When a (100) slab of HfO₂ in P4₂/nmc (5.4-Å-thick slab) is calculated with HSE06@PBE, the calculated E_g^dir is 4.289 eV. In experiments on bulk HfO2 (monoclinic, P21/c), the smallest direct gap is 5.61 eV (powder, 300 K, diffuse reflectance).
When a (112̄0) slab of AlBNP in P3m1 (11.1-Å-thick slab) is calculated with PBE, the calculated E_g^dir is 1.516 eV.